Calculated properties

| crystal | symmetry | case | expt. | functional | remark | result |
|---|---|---|---|---|---|---|
| wolframite-type ZnMoO₄ | - | -4.5% equibiaxial strain in (100), other strain components zero | unstrained ZnMoO4 (P2/c): highest zone-centre phonon = 878 cm⁻¹ (powder, FT-Raman) | PET-OMat-S (machine-learned potential) | without LO-TO splitting | maximum zone-center phonon frequency (no LO-TO splitting) 850 cm^-1 |
| Mn₂Sn | P4/nmm | - | Mn2Sn (P63/mmc): saturation moment per atom = 0.9 μB | MS-B86bl | - | magnetization M 2.23 μ_B/atom |
| Ag₂SiSe₃ | Cmc2₁ | - | - | PBEsol | - | reciprocal of the direction-averaged inverse hole effective mass 0.608 m_e; polycrystalline shear modulus in the Voigt-Reuss-Hill approximation 14.73 GPa; E_VRH 40.49 GPa; ω_max(Γ) of the simulation cell 437.8 cm^-1; ν_VRH 0.374; polycrystalline longitudinal sound velocity 3.626 km s⁻¹ |
| W2Ru2CN | Pm | - | - | HISS | - | mean atomic volume 11.3 Å3/atom |
| γ-CuBr | F-43m | P = 1 GPa | CuBr (F-43m) at ambient pressure: highest zone-centre phonon = 135 cm⁻¹ (77 K, inelastic neutron scattering) | PBEsol | without LO-TO splitting | maximum zone-center phonon frequency (no LO-TO splitting) 153 cm^-1 |
| Ca2Bi3 | Immm | - | - | r²SCAN | - | DOS near EF (about ±0.2 eV) 0.422 states/eV per atom; polycrystalline shear modulus in the Voigt-Reuss-Hill approximation 15.06 GPa; E_VRH 40.26 GPa; ν_VRH 0.336; polycrystalline longitudinal sound velocity 2.901 km s⁻¹; aggregate shear-wave velocity VS 1.441 km s⁻¹ |
| Cu2O3 | Fdd2 | on the lattice of Ag2O3 | - | r²SCAN | - | calculated min. direct gap 0.203 eV |
| TaTiW8 | P-1 | - | - | OFR2 | - | DOS near EF (about ±0.4 eV) 0.509 states/eV per atom |